First-principles data

ordered Hf0.25Zr0.25Ti0.5N (space group P4/mmm)
functional: DFT (PBEsol)
C33: 626.4 GPa
C44: 144.3 GPa
Poisson's ratio (Hill): 0.235
speed of sound (longitudinal, polycrystalline): 7.949 km/s
isotropic aggregate VS: 4.681 km/s
elastic Debye temperature θD: 703.4 K

TaRuN (space group P4/nmm)
functional: DFT (PBEsol)
C33: 473.0 GPa
C44: 147.2 GPa
orientationally averaged unscreened plasma frequency: 5.328 eV
bare in-plane plasma frequency ωp,ab: 6.301 eV
bare c-axis plasma frequency ωp,c: 2.397 eV
(ρλ)_avg over directions: 8.815 10⁻¹⁶ Ω m²

AgMo3 (space group P4/mmm)
functional: r2SCAN meta-GGA
C33: 248.4 GPa
C44: 97.33 GPa
Poisson's ratio (Hill): 0.335
speed of sound (longitudinal, polycrystalline): 5.189 km/s
isotropic aggregate VS: 2.587 km/s
elastic Debye temperature θD: 342.1 K

ScAl2N3 (space group I-4m2)
functional: DFT (PBEsol)
C33: 244.4 GPa
C44: 78.86 GPa
Poisson's ratio (Hill): 0.328
speed of sound (longitudinal, polycrystalline): 9.019 km/s
isotropic aggregate VS: 4.562 km/s
elastic Debye temperature θD: 671.4 K

WTaCuAl5 (space group P4/mmm)
functional: DFT (PBEsol)
C33: 297.8 GPa
C44: 106.9 GPa
Poisson's ratio (Hill): 0.241
speed of sound (longitudinal, polycrystalline): 5.969 km/s
isotropic aggregate VS: 3.486 km/s
elastic Debye temperature θD: 468.2 K

ordered In0.5Ga0.5N (space group P-4m2)
functional: DFT (PBEsol)
C33: 219.4 GPa
C44: 103.8 GPa
Poisson's ratio (Hill): 0.300
Vickers hardness predicted by an empirical model: 11.04 GPa
speed of sound (longitudinal, polycrystalline): 6.215 km/s
isotropic aggregate VS: 3.324 km/s

CaSeO4 (space group I41/a)
functional: DFT (PBEsol)
C33: 119.2 GPa
C44: 38.41 GPa
Poisson's ratio (Hill): 0.293
speed of sound (longitudinal, polycrystalline): 5.834 km/s
isotropic aggregate VS: 3.154 km/s
elastic Debye temperature θD: 453.6 K

cadmium(II) sulfate (CdSO4) (space group I-4)
functional: DFT (PBEsol)
C33: 13.02 GPa
C44: 4.83 GPa
Poisson's ratio (Hill): 0.363
speed of sound (longitudinal, polycrystalline): 2.284 km/s
isotropic aggregate VS: 1.058 km/s
elastic Debye temperature θD: 136.0 K

scheelite-type calcium tungsten oxide
functional: DFT (PBEsol)
C33: 128.5 GPa
C44: 28.00 GPa
Poisson's ratio (Hill): 0.342
speed of sound (longitudinal, polycrystalline): 4.394 km/s
isotropic aggregate VS: 2.151 km/s
elastic Debye temperature θD: 307.2 K
lab value: C33 130.2 GPa (300 K, ultrasound velocities), C44 35.2 GPa (1.5 K, ultrasound velocities), Poisson's ratio 0.31 (tetragonal, 293 K, Hill average of measured adiabatic single-crystal elastic constants), longitudinal speed of sound 4.616 km/s (tetragonal, 293 K, Hill average of single-crystal elastic constants), transverse speed of sound 2.465 km/s (tetragonal, 295 K, Hill average of single-crystal elastic constants), Debye temperature 349.5 K (tetragonal, 293 K, from elastic constants, Hill average of measured adiabatic single-crystal elastic constants)

wurtzite beryllia
functional: DFT (PBEsol)
C33: 474.2 GPa
C44: 136.9 GPa
Poisson's ratio (Hill): 0.213
speed of sound (longitudinal, polycrystalline): 11.84 km/s
isotropic aggregate VS: 7.149 km/s
elastic Debye temperature θD: 1237 K
lab value: C33 494 GPa (bromellite, 298 K), C44 147.7 GPa (single crystal, 300 K), Poisson's ratio 0.201 (isotropic average of measured elastic constants), longitudinal speed of sound 12.16 km/s (298 K), transverse speed of sound 7.345 km/s (bromellite, polycrystal, 298 K, ultrasonic interferometry), Debye temperature 1261.8 K (wurtzite, 298 K, from elastic constants, Hill average of single-crystal constants, ultrasonic pulse)

alpha-MgH2 (space group P42/mnm)
functional: DFT-LDA
C33: 139.1 GPa
C44: 38.21 GPa
Poisson's ratio (Hill): 0.243
speed of sound (longitudinal, polycrystalline): 8.158 km/s
isotropic aggregate VS: 4.754 km/s
elastic Debye temperature θD: 735.9 K

TlYTe2 (space group R-3m)
functional: DFT (PBEsol)
C33: 60.64 GPa
C44: 31.78 GPa
Poisson's ratio (Hill): 0.249
speed of sound (longitudinal, polycrystalline): 3.071 km/s
isotropic aggregate VS: 1.776 km/s
elastic Debye temperature θD: 183.3 K

AlB2-type zirconium boride
functional: DFT (PBEsol)
C33: 453.6 GPa
C44: 266.2 GPa
Poisson's ratio (Hill): 0.134
speed of sound (longitudinal, polycrystalline): 9.632 km/s
isotropic aggregate VS: 6.262 km/s
elastic Debye temperature θD: 946.1 K
lab value: C33 436 GPa (single crystal, 300 K, rectangular parallelepiped resonance), C44 247.5 GPa (single crystal, 300 K), Poisson's ratio 0.15 (hexagonal), Debye temperature 585 K (calorimetric, low temperature, acoustic modes only convention, low-temperature heat capacity)

HT-lithium cobaltate
functional: DFT (PBEsol)
C33: 225.6 GPa
C44: 62.97 GPa
Poisson's ratio (Hill): 0.260
speed of sound (longitudinal, polycrystalline): 7.424 km/s
isotropic aggregate VS: 4.230 km/s
elastic Debye temperature θD: 703.0 K
lab value: Poisson's ratio 0.24 (pulse-echo ultrasound), longitudinal speed of sound 6.961 km/s (polycrystal, 95% dense, ultrasonic pulse-echo), transverse speed of sound 4.09 km/s (roughly, at 95% of full density, by pulse-echo ultrasound, on a textured polycrystal)

TaMo3N4 (space group P-6m2)
functional: r2SCAN meta-GGA
C33: 765.4 GPa
C44: 249.7 GPa
Poisson's ratio (Hill): 0.233
speed of sound (longitudinal, polycrystalline): 7.973 km/s
isotropic aggregate VS: 4.704 km/s
elastic Debye temperature θD: 715.7 K

Zr2RuN (space group P63/mmc)
functional: DFT (PBEsol)
C33: 385.9 GPa
C44: 56.71 GPa
Poisson's ratio (Hill): 0.318
speed of sound (longitudinal, polycrystalline): 6.170 km/s
isotropic aggregate VS: 3.189 km/s
elastic Debye temperature θD: 433.2 K